Calculated properties

With HSE06+D3, we obtain for InGe2Se (#164) a calculated bandgap energy of 0.8 eV.

With r2SCAN, we obtain for LiTaO3 (P21/c) a calculated bandgap energy of 4.7 eV. As measured, LiTaO3 (R3c) has a band gap of 4.7 eV.

Calculations on LaSbSiO6 (#188) with r2SCAN yield a calculated bandgap energy of 4.6 eV.

Calculations on Ga2SrO4 (#59) with PBE0 yield a calculated bandgap energy of 5.5 eV. Experiment gives Ga2SrO4 (phase not stated) an optical gap of 4.7 eV (optical absorption).

Calculations on HfO2 (#137) with HSE06 yield a calculated bandgap energy of 6.3 eV. Experiment gives HfO2 (phase not stated) a band gap of 6.0 eV (gate oxide).

With r2SCAN, we obtain for Ni4InO8 (R-3m) a calculated bandgap energy of 0.0 eV.

With DD-r2SCANH with spin-orbit coupling, we obtain for K2Se3 (#36) a calculated bandgap energy of 1.9 eV.

Calculations on chalcopyrite InCuS2 (#122) with DD-r2SCANH with spin-orbit coupling yield a calculated bandgap energy of 1.1 eV. Measurements on it find a band gap of 1.53 eV (chalcopyrite, 300 K).

Calculations on Cs4HgGa12Sb6P4 (I-43m) with HSE06 yield a calculated bandgap energy of 1.4 eV.

With HSE06, we obtain for PbSr3SeS3 (#123) a calculated bandgap energy of 1.8 eV.

Calculations on LuBeCrO4 (Pnma) with r2SCAN yield a calculated bandgap energy of 3.1 eV.

Calculations on Mg3Al8Si3P14 (Pm) with DD-r2SCANH yield a calculated bandgap energy of 2.7 eV.

Calculations on Ga2PbO4 (#62) with PBEsol yield a calculated bandgap energy of 2.2 eV.

With HSE06, we obtain for α-ZrNI (#59) a calculated bandgap energy of 2.2 eV.

With DD-r2SCANH with spin-orbit coupling, we obtain for CsAsO3 (P-421c) a calculated bandgap energy of 7.8 eV.

Calculations on Bi2MgO6 (P42/mnm) with HSE06 yield a calculated bandgap energy of 1.0 eV. Experiment gives it a band gap of 1.8 eV (powder, optical band gap).

With r2SCAN+rVV10, we obtain for Tl2PtAs4Se8 (P-1) a calculated bandgap energy of 1.0 eV.

With HSE06, we obtain for AuTlGeTe3 (#97) a calculated bandgap energy of 1.0 eV.

Calculations on Zn3ZrTi2N6 (Cmc21) with r2SCANh yield a calculated bandgap energy of 2.3 eV.

Calculations on HgGe5Si2SbAs (P3m1) with HSE06 yield a calculated bandgap energy of 0.5 eV.

Calculations on V2TaSe6 (#162) with r2SCAN+rVV10 yield a calculated bandgap energy of 0.0 eV.

With HSE06, we obtain for Al2Ge2S7 (Imm2) a calculated bandgap energy of 2.5 eV.

With HSEsol, we obtain for ScAlO3 (R3m) a calculated bandgap energy of 5.9 eV.

Calculations on Cs2(NO3)(N3) (P-421m) with HSE06 yield a calculated bandgap energy of 3.7 eV.

With r2SCAN, we obtain for Zn2Be49Pt12HfLu3Li5 (#25) a calculated bandgap energy of 0.0 eV.

Calculations on ReErO5 (#20) with PBE0 (remark: 4f levels left out) yield a calculated bandgap energy of 3.9 eV.

Calculations on MgBiYGeO6 (#4) with HSE06 yield a calculated bandgap energy of 4.8 eV.

With r2SCAN, we obtain for Fe3Mn15V3Si7 (#146) a calculated bandgap energy of 0.0 eV.

Calculations on WScMgLiN4 (#7) with DD-r2SCANH with spin-orbit coupling yield a calculated bandgap energy of 3.6 eV.

With r2SCANh, we obtain for Mg11HgAs8 (C2) a calculated bandgap energy of 1.9 eV.

With r2SCAN, we obtain for LiNbO3-type ZnGeO3 (#161) a calculated bandgap energy of 2.5 eV.

With r2SCAN, we obtain for YAl7N8 (P3m1) a calculated bandgap energy of 3.8 eV.